Simulation summary

| Formula | Symmetry | System | Method | Remark | Result | observed |
|---|---|---|---|---|---|---|
| TiMo2TaS8 | Pmm2 | neutral S-on-Mo antisite defect (site 1 of 2), 24-atom supercell, referenced to the pure elements | PET-OMat-S (machine-learned potential) | doubtful: it includes the strain energy of another functional's geometry | formation energy 4.49 eV | - |
| ordered ZnS0.5Se0.25Te0.25(010) surface | Cm | slab thickness = 10.1 Å | LDA | doubtful: it includes the strain energy of another functional's geometry | surface energy 0.47 J/m2 | - |
| stannite-type Cu2HgSiTe4 | - | Si-site Al, 1 of 4 replaced | LDA | doubtful: it includes the strain energy of another functional's geometry | substitution energy -0.91 eV | - |
| ZrTaIr2Si2 | Pmn21 | - | r2SCAN | - | density of states within about 0.4 eV of the Fermi level 0.445 states/eV per atom | - |
| Ti2CN | P-3m1 | - | PBE | - | formation energy -1.13 eV/atom | - |
| orthorhombic AgInS2(010) surface | - | slab thickness = 4.1 Å | PET-MAD-S 1.6+D3(BJ) (machine-learned potential) | - | surface energy 0.48 J/m2 | - |
| Al2InGa3As6 | Cm | - | PBEsol | - | mean distance from In to its 4 nearest neighbours 2.603 Å; mean distance from Al to its 4 nearest neighbours 2.449 Å | - |
| HfSiO4 | Pmn21 | (100) surface, 6.0 Å film | HSE06@PBE | - | computed smallest direct gap 5.815 eV | - |
| SnBi | - | (001) film, ≈10 Å thick, Sn → Ga substitution at the outermost Sn sites | LDA | - | work function 4.51 eV | - |
| ordered TiNCl0.75Br0.25 | Fmm2 | sheet, 1 layer thick | r2SCAN+D3(BJ) | - | mean distance to the nearest neighbour 2.156 Å; height between the outermost atoms 5.375 Å; lattice constant a 6.551 Å; lattice constant b 7.829 Å | - |
| In2AlP2Sb(100) surface | I4mm | slab thickness = 3.7 Å | PBE | - | mean distance to the nearest neighbour 2.457 Å; distance between the film's outermost nuclei 3.664 Å; shortest distance between two atoms 2.301 Å | - |
| AlCu | R-3m | - | PBEsol | - | volume 13.4 Å³/atom | AlCu (C2/m): volume 14.03 Å³/atom (diffraction) |
| Cu4OS | P-43m | (110) surface, 9.6 Å film | LAK | - | electron affinity 5.01 eV | - |
| ordered Si2.5Ge0.5N4 | Pm | neutral N vacancy (site 8 of 8), 28-atom supercell, referenced to the pure elements | PBE | doubtful | formation energy 5.40 eV | - |
| Sc4Ti3O12 | R-3 | - | rigid-ion Morse (force field) | - | volume 11.0 Å³/atom | - |
| ordered In0.4Ga0.6P | Cm | Ga-site Pb (site 3 of 3), 16.7% Pb-doped | PBE | - | lattice constant a 13.56 Å; lattice constant b 4.087 Å; lattice constant c 9.991 Å; mean distance from the doped site to its 4 nearest neighbours 2.709 Å; change in volume per atom 5.001 % | - |